Computed values

As measured, LiYF4 (I41/a) has a volume of 11.93 Å³/atom (diffraction). At the PET-MAD-S 1.6+D3(BJ) (machine-learned potential) level, tetragonal YLF (LiYF₄) [I4₁/a, tetragonal] shows a cell volume per atom of 11.8 A^3/atom.
At the PET-OMat-S (machine-learned potential) level, tetragonal HfTiPd [P4/mmm, tetragonal] shows a cell volume per atom of 17.9 A^3/atom.
In the lab, MgTe (P63mc) shows a volume of 32.42 Å³/atom (diffraction). At the r2SCAN+D3(BJ) level, rhombohedral magnesium telluride (MgTe) [R-3m, rhombohedral] shows a cell volume per atom of 32.9 A^3/atom.
At the MACE-MPA-0 (machine-learned potential) level, triclinic Sr₂Te₃Se [P1, triclinic] shows a cell volume per atom of 35.5 A^3/atom.